formula, symmetry, system, theory, remark, result, measured
CoFe, "Cmm2, No. 35", under biaxial strain of +3% in the (010) plane, DFT-PBEsol, -, longest distance from Co to its first shell of neighbours 2.488 Å; strain normal to the (010) plane -2.346 %, -
B2N3Sc, "P-6m2, No. 187", -, rev-vdW-DF2, -, formation energy 0.18 eV per atom, -
In2Al2AsSb3, Pmm2, -, DFT-PBEsol, -, hole mass (harmonic mean over directions) 0.072 m_e; shear modulus (Hill average) 25.56 GPa; Young's modulus (Hill average) 65.75 GPa; Poisson's ratio (Hill average) 0.286; Vickers hardness (empirical estimate) 3.860 GPa, -
Al4CoIr2Rh, "P4/mmm, No. 123", -, DFT-PBE, -, density of states within about 0.2 eV of the Fermi level 0.248 states/eV per atom; spin polarisation near the Fermi level 31.87 %; largest spin moment on one atom 0.592 μB, -
CoCs2F10Fe3, "P-1, No. 2", -, DFT-r2SCAN, -, net magnetic moment 0.06 μB per atom, -
3R-molybdenum(IV) selenide, -, under biaxial strain of -0.5% in the (0001) plane, GFN1-xTB (tight binding), doubtful: it relaxed to a cell whose proportions differ from the given one's by over 8%, "energy relative to the unstrained cell 0.473 meV/atom; mean in-plane stress, positive in tension -0.773 GPa", -
ThAl2, P6/mmm, +1.2% uniaxial strain along [0001], DFT-PBEsol, -, volume 22.9 Å³ per atom, unstrained ThAl2 (P6/mmm): volume = 23.13 Å³/atom (diffraction)
cubic lithium iodide, -, at 3 gigapascals, B3LYP, -, calculated band gap 5.89 eV, LiI (Fm-3m) at ambient pressure: band gap = 5.9 eV
MgCu2, Fd-3m, at 20 GPa, SevenNet-l3i5 (machine-learned potential), -, lowest optical phonon at the zone centre (negative if imaginary) 84.13 cm⁻¹, -
germanium-I, -, -, DFT-r2SCAN, -, volume 22.9 Å³ per atom, "volume = 22.64 Å³/atom (298 K, diffraction)"
magnesium dichloride (MgCl2), -, two-dimensional crystal, HSEsol, -, electron affinity 1.79 eV, -
GeSiCSn, R3m, -, r2SCAN+rVV10, -, volume 17.4 Å³ per atom, -
CoNi3Si4Zr4, "Pm, No. 6", -, DFT-PBE, -, density 6.568 g/cm³; mean distance to the nearest neighbour 2.478 Å; lattice constant a 6.491 Å; lattice constant b 3.814 Å; lattice constant c 7.274 Å; β of the conventional cell 90.11 °, -
rutile nickel difluoride, "P42/mnm, No. 136", -, DFT-HSE06, not the ground state, largest spin moment on one atom 1.812 μB, "ordered moment = 2 μB (rutile, for Ni)"
C6PbSi5, "P31m, No. 157", -, DFT-PBEsol, -, volume 11.5 Å³ per atom, -
HfLa2O6Sr, "P21/c, No. 14", -, MACE-MPA-0 (machine-learned potential), -, lowest optical phonon at the zone centre (negative if imaginary) 23.36 cm⁻¹, -
β-quartz silicon dioxide, -, under biaxial strain of -0.8% in the (0001) plane, PET-OMAD-S (machine-learned potential), -, volume 13.8 Å³ per atom, unstrained SiO2 (P6222): volume = 13.23 Å³/atom (diffraction)
BaCaO6Ru2, "Imm2, No. 44", at the lattice parameters of BaSrRu2O6, DFT-r2SCAN, -, density of states within about 0.2 eV of the Fermi level 0.255 states/eV per atom; spin polarisation near the Fermi level -99.14 %; largest spin moment on one atom 1.089 μB, -
AlGaN4Sc2, "C2/m, No. 12", -, DFT-PBE, doubtful: it includes the strain energy of another functional's geometry, formation energy -1.21 eV per atom, -
MoNbS3Se, "P3m1, No. 156", at 4.5 gigapascals, PBE+D3(BJ), -, change in volume -6.490 %, -
LiMnSeTe, "Cm, No. 8", +1.5% [100] uniaxial strain, DFT-PBE, -, density of states within about 0.4 eV of the Fermi level 0.227 states/eV per atom; largest spin moment on one atom 4.309 μB, -
S3SeTeZn5, "Imm2, No. 44", under biaxial strain of -0.5% in the (001) plane, WC, doubtful, hole mass (harmonic mean over directions) 0.469 m_e, -
AgAlCu2, "P3m1, No. 156", at 7.5 gigapascals, DFT-PBEsol, -, density of states within about 0.4 eV of the Fermi level 0.253 states/eV per atom, -
chromium disilicide (CrSi2), "P6422, No. 181", "-2.25% equibiaxial strain in (0001), other strain components zero", DFT-PBEsol, -, lowest optical phonon at the zone centre (negative if imaginary) 211.7 cm⁻¹, -